First-principles data

* (010) ordered Ga₀.₇₅Al₀.₂₅As surface in Cm, d_slab = 10.2 Å: SCAN ionization potential 5.42 eV
* MnSb₂F₁₂, point defect Sn_Sb in a sheet, 25% Sn doping: PBEsol net spin moment of the cell 9 μB, largest spin moment on one atom 3.764 μB
* Sn₂CdHgBa₄ in R-3m: PET-MAD-S 1.6 (machine-learned potential) lowest optical phonon at the zone centre (negative if imaginary) 32.10 cm⁻¹
* beta-Ga2O3 in C2/m, (100) surface, 11.9 Å film: PBE+D3 calculated band gap 2.19 eV [experiment: bulk Ga2O3 (β, C2/m): optical gap = 4.7 eV (single crystal, (100) face, UV transmission)]
* (101) L10 PtPd surface, d_slab = 9.1 Å: PBE density of states within about 0.2 eV of the Fermi level 2.030 states/eV per atom
* InAl₂F₉ in P-3m1: PBE formation energy -3.14 eV/atom
* B1 rubidium hydride, neutral point defect V_H, 32 atoms per supercell: HSE06@PBE calculated widest gap near the Fermi level 2.592 eV, calculated gap between filled and empty levels 0.967 eV, net spin moment of the cell 1 μB, largest spin moment on one atom 0.014 μB [experiment: undoped RbH (Fm-3m): band gap = 4.91 eV (powder, optical transmission)]
* Ge₄STe₂Se, sheet: PBEsol formation energy -0.08 eV/atom
* gallium niobate in Cmmm: HSE06@PBE calculated smallest direct gap 3.518 eV
* (100) ordered Ga₀.₈Al₀.₂Sb surface in Imm2, d_slab = 4.4 Å: PBE surface energy 0.39 J/m2
* (110) CoVSi surface in F-43m, d_slab = 3.8 Å: PBEsol work function 4.20 eV
* Ni₃CoHf₂Si₄ in Cm: PBE density of states within about 0.4 eV of the Fermi level 0.614 states/eV per atom
* (100) W₂Ta surface in Fmmm, d_slab = 8.0 Å: PBEsol (remark: doubtful: the cells may differ in a second way, such as a distortion that only some of them made, so their differences needn't come from the stated change) work function 4.20 eV
* (010) Sn₈AuPd surface in C222, d_slab = 11.5 Å: revPBE density of states within about 0.2 eV of the Fermi level 0.435 states/eV per atom
* GaAl₂Sc₃N₆ in C2/m: MACE-MPA-0 (machine-learned potential) shear modulus (Hill average) 127.9 GPa, Young's modulus (Hill average) 318.2 GPa, highest zone-centre vibration of the computed cell 616.3 cm⁻¹, energy of mixing from ScAlN2 and ScGaN2 in the P4/mmm structure -1.178 meV/atom
* CuCo₂ in P2/m: PET-OMat-S (machine-learned potential) formation energy 0.13 eV/atom
* Zn₃Se₂S in Imm2: PET-OMAD-S+D3(BJ) (machine-learned potential) formation energy -0.69 eV/atom
* yttrium niobate in P2/c, point defect W_Nb, substitution level 1/4: PBEsol calculated widest gap near the Fermi level 3.092 eV, calculated gap between filled and empty levels 0.051 eV [experiment: undoped YNbO4 (C2/c): band gap = 4.1 eV]
* BiNbLi₂O₆ in R3: PBE (remark: doubtful: the cell and its end members may not have kept one structure) energy of mixing from LiNbO3 and LiBiO3 in the R-3 structure 45.47 meV/atom
* ThCr2Si2-type Co₂SrP₂: PBEsol lattice constant a 3.735 Å, lattice constant c 11.46 Å, density 5.555 g/cm³, mean distance to the nearest neighbour 2.386 Å, shortest distance between two atoms 2.196 Å [experiment: a = 3.794, c = 11.612 Å (uncollapsed tetragonal ThCr2Si2-type, 300 K, single crystal XRD)]
* (100) ordered PbSe₀.₈Te₀.₂ surface in C2/m, d_slab = 12.6 Å: PBE ionization potential 4.51 eV
* wurtzite AlN in P63mc, (11-20) surface, 9.4 Å film: r²SCAN (remark: doubtful: it includes the strain energy of another functional's geometry) surface energy 2.48 J/m2
* nickel antimony sulfide in P2₁3: PBE lattice constant a 5.956 Å [experiment: a = 5.905 Å (ullmannite, single crystal, natural mineral, Montenarba, Sardinia)]
* NbTi₂Hf₂N₅ in R3m, point defect Sb_Nb, substitution level 1/4: PBEsol substitution energy 6.14 eV